Simulation summary

According to DFT (PBE), AuGa2 [Fm-3m] has a cell volume per atom of 20 Å3/atom. Experiment gives AuGa2 (Fm-3m) a volume of 18.57 Å³/atom (diffraction).

At the hybrid DFT (HSE06) level, rhombohedral Cl3InMg [R-3] shows a computed minimum direct band gap of 3.86 eV.

At the hybrid DFT (HSE06) level, orthorhombic CuLaPbS3 [Pnma] shows a computed minimum direct band gap of 2.30 eV.

According to optB86b-vdW, orthorhombic I3Y [Cmcm] has a formation energy of -1.4 eV atom⁻¹. When I3Y (BiI3 type, R-3) is measured, the formation enthalpy is -599.5 kJ/mol.